Simulation summary

We ran PBE+D3 on RbAgBrI (space group #160) (remark: doubtful: it includes the strain energy of another functional's geometry) and found that its formation energy per atom is -1.10 eV per atom. When MgGeN2 (magnesium germanium nitride) (space group #156) (-1% (0001) biaxial strain) is calculated with DFT-LDA, the atomic volume is 11.5 Å^3/atom. We ran MACE-MPA-0 (machine-learned potential) on Al3PAs2 (space group #156) (at the lattice parameters of Ga3PAs2) (remark: without LO-TO splitting) and found that its maximum zone-center phonon frequency (no LO-TO splitting) is 403 1/cm. We ran CHGNet 0.3.0 (machine-learned potential) on WMo (space group #65) (+4.5% (010) biaxial strain) (remark: without LO-TO splitting) and found that its maximum zone-center phonon frequency (no LO-TO splitting) is 118 1/cm. We ran GGA-PBE on Sc10CrBi5 (space group #97) and found that its maximum local spin moment is 2.500 μB. When KNbO3 (space group Pm-3m) is calculated with rSCAN, the calculated energy band gap is 1.84 eV. When MgScGaO4 (space group R3m) (+1.6% biaxial strain in the (0001) plane, other dimensions held) is calculated with GGA-PBEsol, the hole effective mass mh* harmonically averaged over directions is 1.462 m0, the strain-induced change in total energy is 6.569 meV/atom and the average of the two in-plane principal stresses (tension taken as positive) is 5.917 GPa. We ran GGA-PBE on hexagonal La2O3 (space group P-3m1) (-1% uniaxial strain along [1-100]) and found that its atomic volume is 16.6 Å^3/atom. Measurements on unstrained La2O3 (Ia-3) find a volume of 18.62 Å³/atom (diffraction). When a 2D sheet of WSSe is calculated with GGA-PBEsol, the lattice constant a is 3.209 Å, the lattice parameter b is 5.550 Å, the mean NN distance is 2.438 Å, the thickness excluding van der Waals radii is 3.386 Å, the shortest Se–neighbor distance in the first coordination shell is 2.522 Å and the longest Se bond length in the first coordination shell is 2.527 Å. We ran r2SCAN meta-GGA on Ga3P2As (space group #156) and found that its static relative permittivity is 12.0. When WC-type MoN (space group P-6m2) is calculated with optB88-vdW, the mean density of states in a window of roughly ±0.2 eV centred on EF is 0.547 states/eV per atom and the mean Fermi velocity ⟨vF⟩ is 6.225 10⁵ m/s. We ran HSE03 on SnGe3S4 (space group Pm) (on the lattice of SnGe3Se4) and found that its calculated lowest direct band-gap energy E_dir is 1.812 eV. As measured, Ge0.75Sn0.25S (Pnma) has a smallest direct gap of 1.43 eV (nanostructure, diffuse reflectance).